Computed values

crystal & space group & system & method & remark & result & lab value \\
\hline
ZnCd3Se4 & I-42m, tetragonal & nanosheet, 1 layer thick & HSE06@PBE & - & ionization potential 6.67 eV & - \\
TiNbO4 & I-4m2, tetragonal & (1 0 0) surface plane, d_slab = 7.8 Å & DFT-LDA & - & work function 4.14 eV & - \\
PdNiGe2 & Pmn2_1, orthorhombic & (1 0 0) surface plane, d_slab = 5.3 Å & DFT (PBEsol) & doubtful: it includes the strain energy of another functional's geometry & surface energy 1.32 J/m2 & - \\
Cs2Mg2Br3I3 & P-6m2 & neutral Cs vacancy (site 2 of 2), 30-atom cell, from the pure elements & PBE+D3 & - & formation energy 5.35 eV & - \\
CsKPbO3 & P21/m & - & PBE+D3 & doubtful & hole mass (harmonic mean over directions) 2.069 m_e & - \\
SiO2 & I4_1/amd, tetragonal & N substituting for O, with 25% nitrogen & PBE+D4 & - & net spin moment of the cell 1 μB; largest spin moment on one atom 0.908 μB & - \\
Al2SeS & - & As substituting for S in a sheet, 1 in every 8 substituted & DFT (PBEsol) & - & net spin moment of the cell 1 μB; largest spin moment on one atom 0.197 μB & - \\
WSSe & R3m, rhombohedral & nanosheet, 3 layers thick & PBE+D3(BJ) & - & calculated smallest direct gap 0.398 eV & WSSe (alloy, P63/mmc): optical gap 1.77 eV (1 layer, micro-photoluminescence peak) \\